DFT results

ordered CaTe0.25Se0.75 in R3m, #160, temperature: 300; r2SCAN; κL,c(300 K) from DFT (r2SCAN) + phonon BTE 1.74 W/(m·K)
AgHg2GaS4 in Pmn2_1, #31; r2SCAN+rVV10; enthalpy of formation -0.41 eV/atom
KLiTe in P4/nmm, #129; phonons at Γ and the response to a field (r2SCAN+rVV10); ε_static as supplied to AMSET 7.6; effective polar phonon energy 24 meV
Cu3TiO4 in P2/m, #10; r2SCAN+U; atomic volume 11.5 Å³ per atom
bismuth oxide in P-42_1c, #114; r2SCAN+rVV10; atomic volume 16.7 Å³ per atom [experiment: volume 16.91 Å³/atom (diffraction)]
(101)-oriented CrMnAs2 surface in Pmn2_1, #31; r2SCAN; specific surface energy 0.99 J/m²
PaVO5 in Pbcm; r2SCAN; bulk elastic modulus 157 GPa
FeSi-type RuGe, temperature: 300; Boltzmann equation in the hybrid HSE06; orientationally averaged κph at T = 300 K from the BTE with HSE06 force constants 11.69 W/(m·K); κL along the lowest-κ direction at 300 K (HSE06, BTE) 11.69 W/(m·K); highest-to-lowest directional ratio of lattice thermal conductivity κl at 300 K obtained by solving the BTE with HSE06 1.00; mean ratio of phonon linewidth to phonon frequency at 300 K from the Boltzmann equation with HSE06 force constants 0.53 %; κC/(κP + κC) at 300 K (phonon BTE, HSE06) 1.30 %
Zr4AlN2 in P63/mmc; r2SCAN (remark: the magnetic order is undecided); largest atom-resolved magnetic moment 0.11 Bohr magnetons; saturation magnetic polarisation Js 0.06 T; abs(P(EF)) 2 %; lowest energy among non-FM spin configurations, referenced to FM 3 meV per magnetic atom
cobalt metaphosphate in C2/c, #15; r2SCAN; enthalpy of formation -2.10 eV/atom
orthorhombic strontium hafnate in Pnma, #62; r2SCAN, averaged at 300 K, over all directions; mean hole effective mass mh* 3.72 m₀
Mg2CrNb2O8 in C2/c, #15; HSE06; computed smallest direct band-gap energy Eg,dir 0.87 eV
Mg3ZnGa3 in C2/m, #12; r2SCAN; bulk elastic modulus 59 GPa
wurtzite magnesium selenide; PBEsol, harmonic; softest optical mode frequency at q = 0 in GGA-PBEsol (negative if unstable) 54 cm^-1; highest Γ-point phonon frequency without LO-TO splitting (PBEsol) 288 cm^-1; lowest phonon frequency at cell-doubling q-points (PBEsol, negative if imaginary) 42 cm^-1; largest imaginary phonon frequency from PBEsol (shown as negative, 0 if none) 0 cm^-1; highest phonon frequency calculated with PBEsol 335 cm^-1; average phonon frequency (PBEsol) 185 cm^-1
CeSCl in Pbca, #61; HSE06+D3 (remark: the magnetic order is undecided); total magnetic moment per atom 0.33 μ_B/atom
ZnGa4As4S in R3m, #160; DD-r2SCANH with spin-orbit coupling; Eg^dir − Eg (DD-r2SCANH) 0.00 eV